Computed values

Formula & Space group & Theory & Result & experiment \\
\hline
monoclinic BaSn$_{2}$S$_{3}$ & Pm & r²SCAN+rVV10 & atomic volume 26.7 Å³/atom & BaSn2S3 (P21/m): volume 26.70 Å³/atom (diffraction) \\
tetragonal FeRh$_{4}$Zn$_{2}$Ga & P4/mmm & r2SCAN & mean Bader effective charge Q$_{B}$ of Fe 0.76 e; mean Bader effective charge Q$_{B}$ of Rh -0.58 e; mean Bader effective charge Q$_{B}$ of Zn 0.46 e; mean Bader effective charge Q$_{B}$ of Ga 0.63 e & - \\
Pt2B & Pnnm & r2SCAN & unscreened Drude plasma energy 5.81 eV; smallest principal Drude plasma energy ħω_p 4.87 eV; lowest bulk plasmon energy 11.30 eV; solar absorptivity of the opaque material 47 %; visible light transmittance of a 10 nm film 28 %; bandwidth of hyperbolic dispersion 0.00 eV & - \\
monoclinic ZnSiP & C2/m & r2SCAN & calculated E$_{g}$ (direct) 0.28 eV & - \\